cadmium tetraphosphide(010) surface [#14], film thickness 10.2 Å / HSE06 (remark: doubtful: the cells may differ in a second way, such as a distortion that only some of them made, so their differences needn't come from the stated change) / calculated minimum direct energy gap: 1.062 eV; vs experiment: bulk CdP4 (P21/c): band gap 0.91 eV
beta-lithium antimonide / HSE06@PBE / calculated minimum direct energy gap: 3.182 eV; vs experiment: Li3Sb (Fm-3m): smallest direct gap 3.1 eV (film, optical)
CsO3Cl [Pmn21], (100) surface, 9.8 Å film / PBE / calculated minimum direct energy gap: 5.285 eV
α-quartz silica(0001) surface, film thickness 9.1 Å / HSEsol / calculated minimum direct energy gap: 5.373 eV; vs experiment: bulk SiO2 (P42/mnm): optical gap 8.75 eV (single crystal, 290 K, optical absorption threshold)